* tetragonal ordered PbSe0.5S0.5 (space group P4/mmm, tetragonal): GGA-PBE atomic volume 28.5 Å3/atom
* trigonal CHfMo2N3Ti (space group P3m1, trigonal), uniaxial strain ∥ [1-100]: +3.6%: GGA-PBE atomic volume 10.9 Å3/atom
* trigonal Hf2N3Ti (space group P-3m1, trigonal), +3% equibiaxial strain in (0001): GGA-PBE atomic volume 11.4 Å3/atom
* corundum-type In2S3, +1.6% equibiaxial strain in (0001): BLYP atomic volume 25.3 Å3/atom [lab value: unstrained In2S3 (R-3c): volume 21.83 Å³/atom (diffraction)]
* orthorhombic As3Rb2 (space group Fmmm, orthorhombic): PET-OMat-S (machine-learned potential) atomic volume 37.4 Å3/atom
* wurtzite CdTe: BLYP atomic volume 38.6 Å3/atom [lab value: CdTe (F-43m): volume 34.01 Å³/atom (diffraction)]
* tetragonal CdCl2 (space group P42/nmc, tetragonal): revPBE+D3(BJ) atomic volume 25.1 Å3/atom [lab value: CdCl2 (R-3m): volume 24.94 Å³/atom (diffraction)]
* Ba2BiTaO6 (space group R-3), +2% biaxial strain in the (0001) plane: GGA-PBEsol atomic volume 16.0 Å3/atom
* tetragonal Fe3Ni2 (space group P4/mmm, tetragonal): SevenNet-0 (machine-learned potential) atomic volume 11.4 Å3/atom
* orthorhombic MgO3Zn2 (space group Cmc21, orthorhombic): GGA-PBEsol atomic volume 11.9 Å3/atom
* InGaAlAs3 (space group P3m1), +0.75% uniaxial strain along [11-20]: PBE+D3(BJ) atomic volume 24.9 Å3/atom
* Ga2PAs (space group Pmn21), -1% biaxial strain in the (001) plane: GGA-PBEsol atomic volume 21.1 Å3/atom
* monoclinic Gd2O3, -1.2% equibiaxial strain in (001): GGA-PBEsol atomic volume 13.9 Å3/atom [lab value: unstrained Gd2O3 (Ia-3): volume 15.70 Å³/atom (diffraction)]
* trigonal ordered Sn0.25Si0.75 (space group P3m1, trigonal), uniaxial strain ∥ [1-100]: +2.4%: GGA-PBEsol atomic volume 23.6 Å3/atom
* rhombohedral CoCs2F6Li (space group R-3m, rhombohedral): GGA-PBEsol atomic volume 15.5 Å3/atom
* tetragonal InN2Y (space group P4/mmm, tetragonal): GGA-PBEsol atomic volume 13.5 Å3/atom
* tetragonal Al2BiLaO6 (space group I-42m, tetragonal), -0.75% equibiaxial strain in (001): GGA-PBE atomic volume 11.0 Å3/atom
* RuCoNiSi6 (space group P3m1), +1.5% biaxial strain in the (10-10) plane: GGA-PBEsol atomic volume 13.5 Å3/atom
* cubic CRh3Y (space group Pm-3m, cubic), uniaxial strain ∥ [111]: +3%: GGA-PBE atomic volume 14.7 Å3/atom
* orthorhombic C4Li3Ru (space group Immm, orthorhombic): GGA-PBEsol atomic volume 10.2 Å3/atom
* HfAuAl (space group F-43m): PET-OMat-S (machine-learned potential) atomic volume 20.7 Å3/atom
* tetragonal Hf2N3V (space group I4/mmm, tetragonal): PET-OMat-S (machine-learned potential) atomic volume 11.0 Å3/atom
* orthorhombic Cr2Fe3O8 (space group Cmce, orthorhombic): PBE+U atomic volume 11.4 Å3/atom
* tetragonal O6Sr2TiZr (space group P4mm, tetragonal): GGA-PBE atomic volume 13.5 Å3/atom